When MnNiSTe (P3m1) is calculated with HSE03 (remark: doubtful), the net magnetization is 0.75 μ_B/atom.
When wurtzite AlAs (P63mc) is calculated with PBEsol (remark: doubtful), the atomic volume is 22.9 Å³/atom. In the lab, AlAs (F-43m) shows a volume of 22.67 Å³/atom (diffraction).
We ran PBEsol on Ag3Au3InSn (P-6m2) (1 + 1 superlattice) (remark: doubtful: the average over energy may be far from the value at the Fermi level itself, and can even change the other way) and found that its DOS within ~0.4 eV of E_F is 0.298 states/eV per atom.
We ran HSE06@PBE on a two-dimensional (2D) nanosheet of PtO2 and found that its computed E_g^dir is 3.703 eV.
We ran rSCAN on Pb2GeSn (P3m1) and found that its DOS within ~0.4 eV of E_F is 0.234 states/eV per atom.
We ran PBEsol on LaThAg4 (P6/mmm) (2:2 superlattice) and found that its atomic volume is 22.8 Å³/atom.
We ran PBE0@PBE on a two-dimensional (2D) nanosheet of SnBiSbS4 (remark: doubtful) and found that its ionization potential (IP) is 6.26 eV.
When a two-dimensional (2D) nanosheet of BiSbSeTe2 (2L, parallel, top-layer Te over bottom-layer Sb) is calculated with HSE03 (remark: doubtful), the ionization potential (IP) is 5.18 eV.
When Mn2FePdNi4 (P-4m2) (2:2 superlattice) is calculated with PBEsol, the density is 9.049 g/cm^3, the avg. NN distance r_NN is 2.512 Å, the a is 3.575 Å, the lattice constant c is 14.56 Å, the Fe–neighbour distance averaged over the 12 closest atoms is 2.524 Å and the Pd–neighbour distance averaged over the 12 closest atoms is 2.563 Å.
When YNbO4 (I-4m2) is calculated with MACE-MPA-0 (machine-learned potential), the atomic volume is 15.3 Å³/atom. As measured, YNbO4 (C2/c) has a volume of 12.36 Å³/atom (diffraction).
When a two-dimensional (2D) nanosheet of InGaTe2 (bilayer, parallel stacking, Te above a hollow site) is calculated with HSE06@PBE (remark: doubtful), the ionization potential (IP) is 5.06 eV.
When InGaSb2 (P3m1) (4:4 superlattice) is calculated with PET-MAD-S 1.6 (machine-learned potential), the atomic volume is 31.9 Å³/atom.
We ran PBE on BaCaZr2O6 (Amm2) and found that its atomic volume is 14.8 Å³/atom.
When Cu2AlInO4 (P3m1) (2 + 2 superlattice) is calculated with PBE (remark: doubtful), the DOS within ~0.4 eV of E_F is 0.473 states/eV per atom and the spin polarization P close to the Fermi level is -15.20 %.
We ran PBE on Pt2CuAl (P4/mmm) and found that its DOS within ~0.4 eV of E_F is 0.198 states/eV per atom.
We ran PBE on Zn3Cd3S2Se2Te2 (Pm) (1 + 1 superlattice) and found that its enthalpy of formation is -0.58 eV atom⁻¹.
We ran MACE-MPA-0 (machine-learned potential) on MgCdHg4Se6 (C2) (1 + 1 superlattice) (remark: doubtful: it relaxed to a cell whose proportions differ from the given one's by over 8%) and found that its bulk modulus is 18 GPa.
When a sheet of Bi2SeTe2 (two layers, turned 180°, Te over Se) is calculated with rev-vdW-DF2 (remark: doubtful), the electron affinity (EA) is 5.43 eV.
We ran PBEsol on LiCuClBr (Pm) (1:1 superlattice) and found that its enthalpy of formation is -1.06 eV atom⁻¹.
We ran HSE06 on a two-dimensional (2D) nanosheet of TiSe2 (bilayer, one layer rotated by 180°, Se directly above Se) and found that its electron affinity (EA) is 5.32 eV.
We ran PBEsol on a two-dimensional (2D) nanosheet of MoSeTe (bilayer, 180° twist, Se on top of Mo) and found that its computed E_g^dir is 0.843 eV.
When FePt2Ni (P4/mmm) is calculated with r²SCAN (remark: doubtful: it includes the strain energy of another functional's geometry), the enthalpy of formation is -0.30 eV atom⁻¹.
When L12 Fe3Pt (Pm-3m) is calculated with EAM (force field), the atomic volume is 11.9 Å³/atom. Experiment gives it a volume of 12.97 Å³/atom (diffraction).
We ran r²SCAN on SiGeO4 (Pmma) (2:2 superlattice) and found that its atomic volume is 18.7 Å³/atom.